DFT results

Crystal & Symmetry & Case & lab value & Method & Remark & Result \\
\hline
SrRhBr$_{6}$ & R-3m, no. 166 & - & - & DFT (PBEsol) & - & DOS within ~0.2 eV of E$_{F}$ 0.977 states/eV per atom; spin polarisation near the Fermi level -62.13 %; elastic tensor component C$_{11}$ 7.67 GPa; elastic tensor component C$_{12}$ 5.39 GPa; elastic tensor component C$_{13}$ 13.15 GPa; elastic tensor component C$_{33}$ 50.45 GPa \\
TiV$_{5}$Mo$_{2}$ & I4/mmm, no. 139 & - & - & HSE06 hybrid DFT & doubtful: it includes the strain energy of another functional's geometry & ΔH$_{f}$ -0.01 eV atom⁻¹ \\
HfZrZn12In2 & I4/mmm & - & - & DFT (PBEsol) & - & mean atomic volume 16.3 Å³/atom \\
LiAcFeH$_{6}$ & P3m1, no. 156 & - & - & HSE06 hybrid DFT & - & mean atomic volume 9.9 Å³/atom \\
Mg$_{2}$Cd$_{4}$Se$_{2}$S$_{3}$Te & Cm, no. 8 & +1.8% [100]/[010] shear strain & - & r2SCAN meta-GGA & - & effective mass of electrons 0.16 m_0 \\
Cd$_{3}$Sn$_{2}$Se$_{2}$Te$_{3}$ & C2/m, no. 12 & - & - & DFT (PBEsol) & - & mass density 6.945 g/cm^3; mean distance to the closest neighbouring atom 2.870 Å; lattice parameter along the a axis 13.98 Å; b lattice parameter 4.270 Å; length of lattice vector c 10.34 Å; β angle of the conventional unit cell 120.2 ° \\
BaMgZn2 & R3m & - & - & PET-MAD-S 1.6 (machine-learned potential) & - & ΔH$_{f}$ -0.16 eV atom⁻¹ \\
La$_{2}$Rh$_{4}$CoBi$_{3}$ & P-4m2, no. 115 & - & - & MACE-MPA-0 (machine-learned potential) & - & bulk modulus 97 GPa \\
Mn2Pd5Cu & I4/mmm & - & - & DFT (PBEsol) & - & mean atomic volume 13.9 Å³/atom \\
C2N2S2Se & Pnma & at 0.5 GPa & - & N12 & - & directionally averaged hole effective mass (harmonic mean) 2.379 m_0 \\
TaNb7N4 & P3m1 & - & - & MACE-MPA-0 (machine-learned potential) & without LO-TO splitting & highest Γ-point phonon frequency 604 cm-1 \\
CIN & Pmmn & at 1.5 GPa & - & r2SCAN+D3(BJ) & - & mean atomic volume 23.0 Å³/atom \\
Ti$_{6}$C$_{5}$S & C2/m, no. 12 & - & - & DFT-LDA & - & DOS within ~0.4 eV of E$_{F}$ 0.313 states/eV per atom \\
TaMoCo$_{3}$Cu & R3m, no. 160 & - & - & DFT (PBEsol) & - & DOS within ~0.2 eV of E$_{F}$ 1.424 states/eV per atom; spin polarisation near the Fermi level 2.95 %; largest local magnetic moment (spin contribution) 0.154 Bohr magnetons \\
BaMg$_{2}$La & Fm-3m, no. 225 & - & - & v2-sregTM & - & calculated bandgap energy 0.00 eV \\
WNb$_{4}$ & C2/m, no. 12 & - & - & r2SCAN meta-GGA & - & DOS within ~0.2 eV of E$_{F}$ 1.135 states/eV per atom \\
CsBiS$_{2}$ & R3m, no. 160 & - & CsBiS2 (γ): band gap = 1.1 eV & HSE06 hybrid DFT & - & calculated bandgap energy 1.84 eV \\
CeSF & P4/nmm, no. 129 & under biaxial strain of +1.5% in the (001) plane & - & DFT (PBEsol) & - & net magnetic moment μ 0.31 μ_B/atom \\
Fe$_{3}$Se$_{4}$ & C2/m, no. 12 & uniaxial strain ε = -2% along [100] & unstrained Fe3Se4 (monoclinic, pseudo NiAs type, C2/m): ordered moment = 2.27 μB (powder, for Fe, 4.2 K, Fe(2) site, 4(i), neutron diffraction) & DFT (PBEsol) & - & DOS within ~0.2 eV of E$_{F}$ 0.898 states/eV per atom; spin polarisation near the Fermi level -4.80 %; largest local magnetic moment (spin contribution) 0.821 Bohr magnetons; total energy per atom referenced to zero strain 1.454 meV per atom; uniaxial stress (tension positive) -1.534 GPa \\
WRu2Ni3Al4 & P4mm & +1% uniaxial strain along [110] & - & DFT (PBEsol) & doubtful & total energy per atom referenced to zero strain 0.975 meV per atom \\
Y$_{2}$CuAgSe$_{4}$ & Pm, no. 6 & - & - & DFT (PBEsol) & - & ΔH$_{f}$ -1.21 eV atom⁻¹ \\
ZnTe & R3m, no. 160 & - & ZnTe (F-43m): Poisson's ratio = 0.3 (isotropic average of measured elastic constants), longitudinal speed of sound = 3.8 km/s (298 K), Debye temperature = 223 K & DFT-LDA & - & elastic tensor component C$_{33}$ 107.0 GPa; elastic tensor component C$_{44}$ 21.79 GPa; Poisson's ratio (Voigt–Reuss–Hill average) 0.296; isotropic aggregate V$_{P}$ 3.915 km s⁻¹; aggregate shear-wave velocity V$_{S}$ 2.108 km s⁻¹; elastic Debye temperature θ$_{D}$ 232.6 K \\
NaMnPO$_{5}$ & P-1, no. 2 & - & - & r2SCAN meta-GGA & doubtful & calculated lowest direct bandgap 1.211 eV \\
CrPd$_{2}$Ag & P4/mmm, no. 123 & under 4 GPa pressure & - & rVV10 & - & local orbital moment on the most magnetic species 0.016 Bohr magnetons \\
BaPt2B2 & I4/mmm & - & - & PET-OMat-S (machine-learned potential) & - & ΔH$_{f}$ -0.34 eV atom⁻¹ \\
Ti$_{2}$Rh$_{2}$Co$_{2}$ZnAl & Imma, no. 74 & - & - & DFT (PBEsol) & - & DOS within ~0.4 eV of E$_{F}$ 0.575 states/eV per atom; Hill-averaged shear modulus G$_{H}$ 76.27 GPa; polycrystalline Young's modulus (Hill) 203.9 GPa; frequency of the highest optical mode at Γ in the computed cell 392.9 cm-1; ΔE relative to the P-4m2 configuration -12.07 meV per atom; Poisson's ratio (Voigt–Reuss–Hill average) 0.337 \\
BaMg4GeSi2 & P4/mmm & - & - & SevenNet-0 (machine-learned potential) & - & elastic tensor component C$_{44}$ 21.56 GPa; Poisson's ratio (Voigt–Reuss–Hill average) 0.312; isotropic aggregate V$_{P}$ 4.856 km s⁻¹; aggregate shear-wave velocity V$_{S}$ 2.536 km s⁻¹; elastic Debye temperature θ$_{D}$ 295.3 K \\
NaCl-type HgO & - & initial structure: rock salt & HgO (yellow, Pnma): refractive index = 2.37 & DFT-LDA & - & optical reflectivity at a wavelength of 589 nm 31.88 %; real part of the complex refractive index at 589 nm 2.973; extinction coefficient at 589 nm 1.294; real part of the complex refractive index at 193 nm 1.478; extinction coefficient at 193 nm 1.520 \\
Rb$_{2}$MnF$_{4}$ & Fmmm, no. 69 & - & - & HSE06 hybrid DFT & - & net magnetic moment μ 0.00 μ_B/atom \\
CoLa$_{2}$C$_{2}$ & I4/mmm, no. 139 & - & - & MACE-MPA-0 (machine-learned potential) & - & Hill-averaged shear modulus G$_{H}$ 30.65 GPa; polycrystalline Young's modulus (Hill) 82.47 GPa; elastic tensor component C$_{11}$ 130.5 GPa; elastic tensor component C$_{12}$ 66.00 GPa; elastic tensor component C$_{13}$ 59.28 GPa; elastic tensor component C$_{33}$ 174.7 GPa \\
TaWCo$_{6}$ & I4mm, no. 107 & - & - & EAM (force field) & - & mean atomic volume 12.3 Å³/atom \\
MnAl2Ge & Cmcm & +3% biaxial strain in the (010) plane & - & PET-OMat-S (machine-learned potential) & doubtful: it relaxed to a cell whose proportions differ from the given one's by over 8% & mean atomic volume 15.2 Å³/atom \\